First-principles data

1. TiCr2ZnO6 (R3): r2SCAN+U in-plane (ab) electron effective mass 5.4 m_0, electron effective mass along the c axis 3.0 m_0
2. BiIn3Pd12 (P4/mmm): r2SCAN DOS at the Fermi level 0.62 per eV per atom
3. AgLiK2Te2 (Ibam): r2SCAN+rVV10 me* (DOS) 0.23 m_0, effective density of states in the conduction band at 300 K 2.8e+18 cm⁻³, CB1–CB2 separation 0.50 eV, hole eff. mass 0.94 m_0, hole DOS mass mdh 1.6 m_0, 300 K effective density of valence-band states NV 4.9e+19 cm⁻³
4. PtLaCaGe2 (C2/m): r2SCAN real part of the dielectric function at 633 nm 3.3, imaginary relative permittivity (2nk) at 633 nm 13
5. Mn(N2H5)2(SO4)2 (P-1): r2SCAN+U+rVV10 magnetic moment 0.0 μB per atom
6. Y3TeSe2 (P-3m1): r2SCAN+rVV10 DOS at the Fermi level 0.51 per eV per atom
7. La2Pd4AuGe3 (P-4m2): r2SCAN CIE L* 75, CIE a* -1, color parameter b* 5, chroma in the CIE L*a*b* colour space 5
8. Ni2ErSi2 (I4/mmm): r2SCAN average volume per atom 15 Å³/atom [experiment: volume = 14.84 Å³/atom (295 K, diffraction)]
9. Ag6LaSi2 (P4/mmm): r2SCAN Drude plasma energy ħΩ_p 4.80 eV, root-mean-square Fermi velocity 6.90 ×10⁵ m/s, product of electrical resistivity ρ and carrier mean free path λ 15.5 ×10⁻¹⁶ Ω m², minimum unscreened plasma frequency 4.54 eV, maximum plasma frequency 5.28 eV, ρ × λ (best axis) 13.2 ×10⁻¹⁶ Ω m²
10. Na2LiRhH6 (P-3m1): r2SCAN shifted to the HSE06 gap ordinary refractive index at 589 nm 1.83, refractive index nc at 589 nm 1.89
11. GeSb4S7 (P2_1/m): r2SCAN+rVV10 elastic constant C46 -2.7 GPa
12. Co6ZnIn5 (Cmmm): r2SCAN minimum Co–Zn interatomic distance 2.62 Å, minimum Co–In interatomic distance 2.63 Å
13. Cr3V9B8 (P2/m): r2SCAN closest B–B contact distance 1.79 Å, minimum V–B interatomic distance 2.23 Å, minimum Cr–B interatomic distance 2.26 Å
14. RaCo2As2O8 (R-3): r2SCAN+U average volume per atom 14 Å³/atom
15. AlZr4Ge7 (I-4m2): r2SCAN average partial charge on zirconium by Bader partitioning 1.40 e, average partial charge on aluminum by Bader partitioning 0.72 e, average partial charge on germanium by Bader partitioning -0.90 e
16. C6H34B20N2O2 (P-1): r2SCAN + spin-orbit coupling r2SCAN Eg w/ SOC 3.23 eV
17. AuCu2Ni (I4/mmm): r2SCAN interband part of Im ε(ω) at a photon energy of 0.5 eV 21, interband part of Im ε(ω) at a photon energy of 0.75 eV 27, interband part of Im ε(ω) at a photon energy of 1 eV 28, interband part of Im ε(ω) at a photon energy of 1.25 eV 30, interband part of Im ε(ω) at a photon energy of 1.5 eV 30, interband part of Im ε(ω) at a photon energy of 2 eV 21
18. Ga4ZnRh3La2 (P-4m2): r2SCAN Drude plasma energy ħΩ_p 4.09 eV, root-mean-square Fermi velocity 4.14 ×10⁵ m/s, product of electrical resistivity ρ and carrier mean free path λ 12.8 ×10⁻¹⁶ Ω m², minimum unscreened plasma frequency 2.67 eV, maximum plasma frequency 4.64 eV, ρ × λ (best axis) 9.94 ×10⁻¹⁶ Ω m²
19. Mg3Zn3Ga (C2/m): r2SCAN volume-specific absorption cross-section σ_abs/V of a small sphere in H₂O (400–700 nm) 7.1 μm²/μm³, volume-specific absorption cross-section σ_abs/V of a small sphere in H₂O (700–1350 nm) 2.4 μm²/μm³
20. NpI2Br2 (P2/m): HSE06 theoretical min. direct gap 1.72 eV
21. AlRh5Sc6 (Immm): r2SCAN theoretical energy band gap 0.0 eV
22. FePTe (P2_1/c): r2SCAN + spin-orbit coupling spin splitting of the valence band 0.00 meV, valence-band spin-splitting constant 0.00 eV Å, spin-orbit-induced spin splitting in the conduction band 0.00 meV, conduction-band spin-splitting constant α 0.00 eV Å
23. Ru2Ba2Ge2N (C2/m): r2SCAN DOS at the Fermi level 0.39 per eV per atom
24. Cu2SrGeS4 (Pmn2_1): r2SCAN + spin-orbit coupling spin splitting of the valence band 0.00 meV, spin-orbit-induced spin splitting in the conduction band 0.00 meV